| Compound | Space group | Case | measured | Functional | Remark | Result |
|---|---|---|---|---|---|---|
| As₄GaIn₅P₂ | P3m1 | neutral In-on-P antisite defect (InP) (next to 4 In), simulation box of 36 atoms | - | r²SCAN+rVV10 | doubtful: the moment doesn't fit the electron count, so bands are partly filled on this k-mesh | calculated E_gap (HOMO-LUMO) 0.000 eV |
| TaPt2SSe5 | Cm | - | - | optB86b-vdW | - | density of states within about 0.2 eV of the Fermi energy 0.442 states/eV per atom |
| AlIn₈ | - | thin (100)-oriented layer, thickness ≈ 10 Å | - | WC | - | density of states within about 0.2 eV of the Fermi energy 0.478 states/eV per atom |
| Cu₄GaSn₃Sr₂ | P4̄m2 | neutral Sn vacancy (VSn) (4-fold site), simulation box of 30 atoms | - | HSE | - | density of states within about 0.4 eV of the Fermi energy 0.377 states/eV per atom |
| magnesium tin nitride (MgSnN₂) | I4̄2d | Sn-site Nb (NbSn), 1/8 substitution | undoped MgSnN2 (alloy, Fm-3m): band gap 2.3 eV | HSE | - | calculated maximum bandgap in the neighbourhood of the Fermi energy 2.229 eV; calculated E_gap (HOMO-LUMO) 0.000 eV |
| A15 AuTa₃ | - | Au-site Lu (LuAu), 1/8 substitution | - | GGA-PBEsol | - | density of states within about 0.4 eV of the Fermi energy 1.054 states/eV per atom |
| F₆GaInMn(112̄0) slab | P312 | 10.9 Å thick | - | r²SCAN | - | electron affinity 2.8 eV |
| Ir₄Ni₄Pd | I4/mmm | - | - | HSE | - | net magnetic moment μ 0.7 μB per atom |
| BaSi₃Sr | Amm2 | - | - | GGA-PBEsol | - | density of states within about 0.4 eV of the Fermi energy 0.481 states/eV per atom |
| F₆LaNaSr | P3 | F-site O (OF) (next to 8 F, 1 La, 1 Na and 2 Sr), 8.33% O substitution | - | GGA-PBEsol | - | net spin magnetic moment per cell 1 Bohr magnetons; max. atomic spin moment ms 0.873 Bohr magnetons |
| BiO₆ScSr₂ | R3̄ | - | - | GGA-PBEsol | - | formation energy -2.5 eV atom⁻¹ |
| Ni₂TaTe₃ | - | 2D sheet | - | r²SCAN | - | lattice parameter a 3.708 angstrom; unit-cell parameter b 10.70 angstrom; thickness t measured between outermost atomic centres 3.859 angstrom |
| HfSnS4 | P21/m | sheet, 2 layers | - | rev-vdW-DF2 | - | electron affinity 5.5 eV |
| FeIr2Pd | R3m | (11-20) surface, 5.4 Å film | - | r²SCAN | - | density of states within about 0.2 eV of the Fermi energy 0.951 states/eV per atom; degree of spin polarisation around EF 9.10 %; max. atomic spin moment ms 3.261 Bohr magnetons |
| AgInPd₂Sc₄ | R3̄m | neutral Sc vacancy (VSc) (8-fold site), simulation box of 32 atoms | - | HISS | - | density of states within about 0.4 eV of the Fermi energy 0.483 states/eV per atom |
| Ru₂TaTi | Cmmm | - | - | HSE | - | density of states within about 0.4 eV of the Fermi energy 0.642 states/eV per atom |